Simulation summary

| crystal | symmetry | case | theory | remark | result | observed |
|---|---|---|---|---|---|---|
| La2IrAg | P4/mmm, tetragonal | - | r²SCAN | - | theoretical density 9.645 g/cm3; ⟨dNN⟩ 3.185 Å; lattice parameter along the a axis 5.166 Å; c-axis length 3.728 Å; average nearest-neighbor distance at the 8-coordinate La site 3.185 Å | - |
| SnPt2S6 | C2/m, monoclinic | - | r²SCAN+D3(BJ) | - | wavenumber of the lowest-lying optical phonon at the Brillouin zone centre (negative if imaginary) 80.92 1/cm | - |
| MgHfCuZn | Imm2, orthorhombic | - | HSE06 | - | theoretical band-gap energy 0.00 eV | - |
| KLi2VSe4 | I-42m | - | r²SCAN | - | E_f -1.14 eV/atom | - |
| Ba2Cu2Cd2S5 | C2/m | - | r²SCAN | - | volume 23.2 Å3/atom | - |
| BiSb3S4Te2 | Cm, monoclinic | uniaxial strain ∥ [010]: -1% | r²SCAN+D3(BJ) | - | volume 27.4 Å3/atom | - |
| L12 PtPd3 | Pm-3m | -2% biaxial strain in the (001) plane | PBEsol | without LO-TO splitting | highest optical phonon frequency at Γ 234 1/cm | - |
| TaNbSSe3 | P3m1, trigonal | - | rVV10 | without LO-TO splitting | highest optical phonon frequency at Γ 341 1/cm | - |
| As2SSe2 | R-3m, rhombohedral | - | PBEsol on HSE06 bands+SOC | - | 300 K ab-plane hole mobility μh 122.1 cm²/Vs; hole drift mobility μp (∥ c, T = 300 K) 108.3 cm²/Vs; μh (strain-plane average, 300 K) 122.1 cm²/Vs; hole mobility perpendicular to the strained plane at room temperature 108.3 cm²/Vs | - |
| LuTaSe4 | P2/c, monoclinic | - | BEEF-vdW | - | arithmetic mean of the Voigt and Reuss shear moduli 17.65 GPa; VRH Young's modulus 48.05 GPa; ν_VRH 0.361; longitudinal acoustic velocity (polycrystalline average) 3.322 km s⁻¹; polycrystalline transverse sound velocity 1.549 km s⁻¹ | - |
| MgHgS2 | P-4m2, tetragonal | - | revM06 | - | volume 24.2 Å3/atom | - |
| TiPtAl2 | P4/mmm, tetragonal | same cell size and shape as TiNiAl2 | LAK | - | DOS within ~0.2 eV of EF 0.301 states/eV per atom; average Fermi velocity 4.774 10⁵ m/s | - |
| Rb2LiIrBr6 | P-3m1 | +2.4% biaxial strain in the (11-20) plane | r²SCAN | - | (11-20) out-of-plane strain -0.809 % | - |
| TiNb3C2 | P3m1, trigonal | - | HISS | - | DOS within ~0.2 eV of EF 0.469 states/eV per atom | - |
| Zr2N2O | I4/mmm, tetragonal | under biaxial strain of +1.6% in the (001) plane | r²SCAN | - | energy difference ΔE with respect to the unstrained lattice 5.575 meV/atom; mean in-plane stress σ∥ (positive = tensile) 3.236 GPa | - |
| Ba2NF | R-3m, rhombohedral | - | vdW-DF2 | - | volume 24.5 Å3/atom | - |
| calcium trisulfide | Aea2, orthorhombic | - | r²SCAN | - | hole effective mass (harmonic mean over directions) 0.693 m_e | - |
| SrCaO2 | Pnma, orthorhombic | - | SevenNet-0 (machine-learned potential) | without LO-TO splitting | highest optical phonon frequency at Γ 525 1/cm | - |
| AgAuS | P2_1/m, monoclinic | - | PET-OMat-S+D3(BJ) (machine-learned potential) | - | volume 21.8 Å3/atom | - |
| BaCa3H4N4 | I4mm, tetragonal | - | PBEsol | - | ⟨ε∞⟩ 4.957; n_avg (long-wavelength limit, mean over directions) 2.227; optical anisotropy Δn (ne − no) -0.106 | - |
| Ba2ZnO3 | Immm, orthorhombic | - | vdW-DF-cx | - | volume 17.2 Å3/atom | Ba2ZnO3 (C2/c): volume 17.36 Å³/atom (diffraction) |
| ε-dititanium nitride | P4_2/mnm, tetragonal | under biaxial strain of -2% in the (110) plane | GFN1-xTB (tight binding) | - | wavenumber of the lowest-lying optical phonon at the Brillouin zone centre (negative if imaginary) -138.4 1/cm | - |
| CsCl2 | I4/mmm, tetragonal | uniaxial strain ∥ [100]: -1.5% | AM05 | - | static εr 10.3 | - |
| Ti4Cd3Hg | I4/mmm, tetragonal | - | MACE-MPA-0 (machine-learned potential) | - | E_f 0.02 eV/atom | - |
| strontium thioaluminate | I422, tetragonal | same cell size and shape as BaAl2S4 | LMBJ | - | theoretical smallest valence-to-conduction band gap at the same k-point 5.124 eV | - |
| Sr2Ca2Bi2S | I4/mmm, tetragonal | uniaxial strain ∥ [001]: -3% | HSE06 | - | wavenumber of the lowest-lying optical phonon at the Brillouin zone centre (negative if imaginary) 41.90 1/cm | - |
| MgAgSe2O6 | C2/m, monoclinic | - | LDA | doubtful: it includes the strain energy of another functional's geometry | E_f -1.24 eV/atom | - |
| GeHf2C3 | P3m1, trigonal | - | r²SCAN | without LO-TO splitting | highest optical phonon frequency at Γ 726 1/cm | - |
| YNbSe4 | I41/a | - | PBEsol | without LO-TO splitting | highest optical phonon frequency at Γ 293 1/cm | - |
| Ba3CaAg4Sn4 | C2, monoclinic | - | BLYP | - | DOS within ~0.4 eV of EF 0.356 states/eV per atom | - |
| Li2BaGeSe2S2 | Fmm2, orthorhombic | - | QSGW | - | theoretical smallest valence-to-conduction band gap at the same k-point 3.911 eV | - |
| RuNiSn4 | R-3m, rhombohedral | - | r²SCAN+rVV10 | - | theoretical band-gap energy 0.00 eV | - |